Calculated properties

Ti2Bi (I4/mmm, no. 139) / DFT-PBEsol / computed bandgap energy 0.00 eV
Zn4P6N12S (I-43m, no. 217) / B3LYP / computed bandgap energy 6.10 eV
CaMn2Sb2 (P-3m1, no. 164) / LDA (VWN) (remark: not the ground state) / computed bandgap energy 0.00 eV
Mg2Cd2TeSe3 (P1, no. 1) / DFT-HSE06 / computed bandgap energy 2.33 eV
Ba2HfZrF12 (C222), +0.5% biaxial strain in the (100) plane / M08-SO / computed bandgap energy 12.32 eV
V4PbC2As (P-6m2, no. 187) / r²SCAN-L / computed bandgap energy 0.00 eV
CaTa2O6 (P4/mmm, no. 123) / SCAN / computed bandgap energy 2.51 eV [experimental value: CaTa2O6 (phase not stated): band gap 4.0 eV]
Nb2O5 (C2/m, no. 12), +4.5% shear strain between [001] and [010] / DFT-HSE06 / computed bandgap energy 4.12 eV [experimental value: unstrained Nb2O5 (phase not stated): band gap 3.4 eV (approximate)]
Nb3Ni2 (P63/mmc, no. 194), +1.12% shear strain between [11-20] and [0001] / HSEsol / computed bandgap energy 0.00 eV
Ge2Si3C2 (R3m, no. 160), at 3 GPa / DFT-PBEsol / computed bandgap energy 0.00 eV
Mo2CrNiN (P4/mmm, no. 123) / DFT-HSE06 / computed bandgap energy 0.00 eV
KAgO2 (Pmmm, no. 47), -3% biaxial strain in the (001) plane / DFT-r2SCAN / computed bandgap energy 1.01 eV
Mg2YBiO6 (R3, no. 146) / DFT-HSE06 / computed bandgap energy 3.61 eV
V3ZnN2 (P63/mmc, no. 194) / DFT-HSE06 / computed bandgap energy 0.00 eV
Cs4Au2AsP (Amm2), -0.8% uniaxial strain along [100] / DFT (LDA) / computed bandgap energy 0.79 eV
C18H12N2O2 (C2, no. 5), at 6 GPa / non-SCC DFTB+LJ (tight binding) / computed bandgap energy 3.33 eV
Sc2InAgSe4 (P2/m, no. 10) / DFT-HSE06 / computed bandgap energy 0.27 eV
C14H16Cu2N8S4 (P-1), at 2 GPa / MN15 / computed bandgap energy 3.39 eV
BaRuO3 (P63mc, no. 186), +1.5% biaxial strain in the (10-10) plane / DFT-PBEsol / computed bandgap energy 0.00 eV
wurtzite-stannite MgCu2SiS4, -1% biaxial strain in the (001) plane / DFT-r2SCAN / computed bandgap energy 2.31 eV [experimental value: unstrained MgCu2SiS4 (Pmn21): optical gap 3.2 eV (at an unstated temperature, by diffuse reflectance)]
C3H7NO2Te (P212121, no. 19) / HSE06+D3(BJ) / computed bandgap energy 4.49 eV
Lu (P63/mmc, no. 194), +1.5% uniaxial strain along [11-20], other dimensions held / WC / computed bandgap energy 0.00 eV [experimental value: unstrained Lu (P63/mmc): band gap 0 eV (a metal, no gap)]
K5AuO2Se (P4/mmm, no. 123) / GW (G₀W₀@HSE06) / computed bandgap energy 3.15 eV
monoclinic AlNbO4, +3% shear strain between [100] and [010] / DFT-PBEsol / computed bandgap energy 3.56 eV
CSe2 (P42/mnm, no. 136), at 0.5 GPa / HSE06+D3 / computed bandgap energy 2.97 eV
Ni4SnSi3 (Cmm2, no. 35) / OFR2 / computed bandgap energy 0.00 eV
Sc2SnGeSb2Te8 (Pm, no. 6) / CAM-B3LYP / computed bandgap energy 2.35 eV
LaYAl2O6 (Imm2, no. 44), +1.6% uniaxial strain along [100] / HSE06@PBE / computed bandgap energy 5.89 eV
BaSrSc4O8 (F-43m, no. 216) / evGW0@r²SCAN / computed bandgap energy 5.56 eV
MoP2 (C2/m) / DFT-HSE06 / computed bandgap energy 0.00 eV [experimental value: MoP2 (orthorhombic Cmc21): band gap 0 eV (metallic, no gap)]
Mg7MnO8 (P4/mmm), -0.5% uniaxial strain along [110] / DFT-HSE06 / computed bandgap energy 2.31 eV
Ca2ZnNSb (P21/m, no. 11), +1% biaxial strain in the (100) plane / DFT-HSE06 / computed bandgap energy 0.94 eV